{"compound": "NpCl4", "space_group": "I41/amd", "method": "DFT-r2SCAN", "maximum atomic magnetic moment μ_max [Bohr magnetons]": 2.88, "net magnetization [T]": 0.27, "ferromagnetic stabilization energy relative to the lowest competing magnetic order [meV per magnetic atom]": 1}
{"compound": "RaAlGeH", "space_group": "Pmn21", "method": "r2SCANh", "calculated minimum direct band gap [eV]": 1.54, "D_calc [g cm⁻³]": 5.94}
{"compound": "Tl2Te3", "space_group": "Cc, #9", "method": "DFT-HSE06", "calculated bandgap [eV]": 0.9, "experiment": "Tl2Te3 (C2/c): band gap = 0.7 eV"}
{"compound": "LaMnGa", "space_group": "Amm2, #38", "method": "DFT-PBE", "volume [Å³/atom]": 23}
{"compound": "MgCN2", "space_group": "Pnnm, #58", "method": "DFT-r2SCAN", "ΔEf [eV atom⁻¹]": -0.7, "experiment": "MgCN2 (R-3m): formation enthalpy = -61 kcal/mol (298 K)"}
{"compound": "Ag2TcI6", "space_group": "P-31m, #162", "method": "r2SCAN+rVV10", "D_calc [g cm⁻³]": 6.18, "signed distance to the hull of all other phases (positive above) [meV per atom]": 51, "cohesive energy Ec [eV atom⁻¹]": 2.60}
{"compound": "Na2Cd2O3", "space_group": "I41md, #109", "method": "DFT-PBE", "calculated bandgap [eV]": 0.8}
{"compound": "L12 Mn3Pt", "space_group": "Pm-3m, #221", "method": "DFT-PBE", "calculated bandgap [eV]": 0.0, "experiment": "band gap = 0 eV (cubic L1_2, metallic, no gap)"}
{"compound": "CaMgSiO4", "space_group": "C2/c, #15", "method": "DFT-r2SCAN", "D_calc [g cm⁻³]": 3.30, "cohesive energy Ec [eV atom⁻¹]": 6.00, "experiment": "CaMgSiO4 (monticellite, Pnma): density = 3.046 g/cm³ (298 K)"}
{"compound": "LaAuBi2", "space_group": "P4/nmm, #129", "method": "r2SCAN+rVV10", "volume [Å³/atom]": 28}
{"compound": "K3AcBr6", "space_group": "C2/m, #12", "method": "r2SCAN0", "volume [Å³/atom]": 42}
{"compound": "La2Sb2AsTe", "space_group": "P4/nmm, #129", "method": "r2SCAN+rVV10", "volume [Å³/atom]": 29}
{"compound": "Cu2CoCl6", "space_group": "Pnnm", "method": "r2SCAN+rVV10", "ΔEf [eV atom⁻¹]": -0.9}
{"compound": "Mn2(SO4)3", "space_group": "P-1", "method": "DFT-r2SCAN", "maximum atomic magnetic moment μ_max [Bohr magnetons]": 3.31, "net magnetization [T]": 0.00, "ferromagnetic stabilization energy relative to the lowest competing magnetic order [meV per magnetic atom]": -5}
{"compound": "Ba2Fe2O5", "space_group": "I-42m, #121", "method": "r2SCAN+rVV10", "volume [Å³/atom]": 15}
{"compound": "AgAlTe2", "space_group": "I-42d", "method": "DFT-r2SCAN", "r2SCAN electronic dielectric constant": 7.62}